Calculated properties

MoPt [P4/nmm] / HSE06 / computed band gap 0.00 eV
tellurium dioxide [Fdd2, orthorhombic], (001) biaxial strain, ε = +1% / HSE06 / computed minimum direct band gap 5.106 eV [lab value: unstrained TeO2 (alpha-TeO2 (paratellurite), P41212): smallest direct gap = 3.79 eV (powder, diffuse reflectance spectroscopy)]
Sb3GaN2As2 [Amm2, orthorhombic], in the In3GaN2As2 lattice / PET-OMAD-S (machine-learned potential) / lowest Γ-point phonon frequency excluding acoustic modes (imaginary reported as negative) -123.9 cm^-1
indium selenide In2Se5 [I4/m, tetragonal] / r2SCAN / average high-frequency dielectric constant 9.085 / mean long-wavelength refractive index 3.014
ordered MgAs0.5P1.5 [C2, monoclinic] / OFR2 / cell volume per atom 21.7 Å^3/atom
NbCoNiAl intermetallic [F-43m, cubic], at 4.5 gigapascals / PBEsol (remark: without LO-TO splitting) / top zone-centre optical mode 324 cm^-1
zinc germanate [Imma, orthorhombic] / HSE06 (remark: without LO-TO splitting) / top zone-centre optical mode 712 cm^-1 [lab value: Zn2GeO4 (R-3): highest zone-centre phonon = 802 cm⁻¹ (micro-Raman)]
rock-salt quicklime, (111) biaxial strain, ε_∥ = +1.6%, ε_⊥ = 0 / PBEsol / total (electronic + ionic) dielectric constant 17.5 [lab value: unstrained CaO (Fm-3m): static permittivity = 11.1 (infrared dielectric response)]
GaAlBP3 [P3m1] / evGW0@r²SCAN / computed minimum direct band gap 2.126 eV
Ba2Mn2FeCoP4 [C222] / HSE06 (remark: without LO-TO splitting) / top zone-centre optical mode 447 cm^-1
AuAgC2N2S2 [Pmn2_1, orthorhombic] / PBEsol / ρ_calc 4.396 g/cm^3 / average nearest-neighbour interatomic distance 1.521 Å / cell parameter a 3.987 Å / b lattice parameter 7.064 Å / unit-cell parameter c 11.29 Å / average nearest-neighbor distance for silver atoms 2.120 Å
dicalcium cuprate [Immm, orthorhombic], +1.5% strain along the [001] axis, no transverse cell relaxation / r2SCAN / DOS within ~0.2 eV of E_F 0.119 states/eV per atom / strain energy 2.272 meV/atom / longitudinal stress in uniaxial tension (+) or compression (−) 3.850 GPa
β-gallium(III) oxide [C2/m, monoclinic], (010) biaxial strain, ε = +3% / PBEsol / cell volume per atom 11.0 Å^3/atom [lab value: unstrained Ga2O3 (C2/m): volume = 10.44 Å³/atom (273 K, diffraction)]
Al4CdP4Te [R3m, rhombohedral], uniaxial strain ε = -1% along [11-20] / LDA / cell volume per atom 22.0 Å^3/atom
ordered CuIn0.5Al0.5S2 [I-42m, tetragonal] / PET-OMAD-S (machine-learned potential) / formation enthalpy -0.67 eV/atom
CsNO2 [C2] / HSE06 / formation enthalpy -0.93 eV/atom [lab value: CsNO2 (Pm-3m): formation enthalpy = -85 kcal/mol (298 K)]
InGaBAlAs4 [Pm, monoclinic] / BLYP / computed band gap 0.00 eV
francium cadmium hydride Fr2CdH4 [I4/mmm, tetragonal] / SOGGA / formation enthalpy -0.08 eV/atom
CsMgAgTe2 [Cmme] / SevenNet-0 (machine-learned potential) / cell volume per atom 38.4 Å^3/atom
Al6As5Sb [Pmm2, orthorhombic] / r2SCAN / cell volume per atom 23.9 Å^3/atom
lithium iridium telluride LiIrTe2 [P-3m1, trigonal] / r²SCAN+SOC / computed minimum direct band gap 0.657 eV
vanadium copper arsenide VCuAs [P4/nmm, tetragonal] / r2SCAN / cell volume per atom 14.2 Å^3/atom
Ta2Ga [I4/mmm] / PBEsol / formation enthalpy -0.14 eV/atom
MgZrIrIn intermetallic [F-43m, cubic] / PET-OMat-S (machine-learned potential) / G_VRH 52.15 GPa / modulus of elasticity (Hill average) 137.8 GPa / single-crystal elastic constant C11 157.1 GPa / single-crystal elastic constant C12 114.3 GPa / single-crystal elastic constant C44 93.22 GPa / Voigt-Reuss-Hill Poisson ratio ν_VRH 0.321